Calculated properties

CdCo8MgB8 (P2/c, No. 13), pH: 7
functional: a Pourbaix diagram (r2SCAN, with tabulated energies of ions and oxides)
aqueous decomposition free energy ΔG_pbx at 0 V and pH 7: 1.43 eV per atom
atomic fraction lost to dissolution or gas evolution at pH 7 and 0 V (excluding O and H): 100 %
volume of O-bearing solid corrosion products normalized to the volume of material consumed (pH 7, 0 V): 0.0